When a neutral Nb-on-Cr antisite in rhombohedral Nb2Cr3Al (R-3m) (24-atom cell, from the pure elements) is calculated with DFT-HSE06 (remark: doubtful: it includes the strain energy of another functional's geometry), the defect formation energy is -0.55 eV.

We ran PET-OMAD-S (machine-learned potential) on a neutral vacancy on the Ca sublattice (3-fold site) in monoclinic Ca2BN (C2/m) (24-atom cell, from the pure elements) and found that its defect formation energy is 2.22 eV.

When an In substitutional on Tl in cubic Rb2NaTlF6 (Fm-3m) (1 in 4) is calculated with DFT-r2SCAN, the theoretical widest gap near the Fermi level is 4.564 eV and the theoretical gap between filled and empty levels is 4.564 eV.

When the (100) surface of LaIr2SnSb (P4/nmm) (6.6 Å film) is calculated with DFT-PBEsol (remark: doubtful: the cell's symmetry or starting geometry may have kept it from a lower structure), the surface energy is 1.27 J/m2.

We ran r2SCAN+D3(BJ)-ATM on a two-dimensional (2D) nanosheet of monoclinic NbSe2Br2 (C2/m) (2 layers) and found that its ionization energy is 5.44 eV.

We ran DFT-PBEsol on tetragonal CdBe2HgTe4 (I-4) and found that its elastic Debye temperature is 214.3 K.

We ran DFT-r2SCAN on the (10-10) surface of ThPtAl (P-62m) (12.5 Å film) and found that its theoretical band gap is 0.00 eV.

When a neutral vacancy on the Fr sublattice in hexagonal FrPbCO3F (P-6m2) (28-atom cell) is calculated with DD-RSH-CAM (remark: doubtful), the net spin moment of the cell is 0.250 μB and the largest spin moment on one atom is 0.043 μB.

When cubic KCdF3 is calculated with PET-MAD-S 1.6 (machine-learned potential), the volume is 16.8 Å³/atom. Experimentally, KCdF3 (Pnma) has a volume of 16.13 Å³/atom (diffraction).

When the (100) facet of tetragonal NaLi2CrO4 (I-42m) (7.5 Å film) is calculated with WC, the density of states within about 0.2 eV of the Fermi level is 0.401 states/eV per atom, the spin polarisation near the Fermi level is 100 % and the largest spin moment on one atom is 1.283 μB.

When a Bi substitutional on Se (site 1 of 2) in orthorhombic Cu3PS2Se2 (Pmn2_1) (1 in 8) is calculated with DFT-r2SCAN, the net spin moment of the cell is 0.998 μB and the largest spin moment on one atom is 0.195 μB.

When tetragonal SrPdSn3 (I4mm) is calculated with TASK, the density of states within about 0.4 eV of the Fermi level is 0.280 states/eV per atom.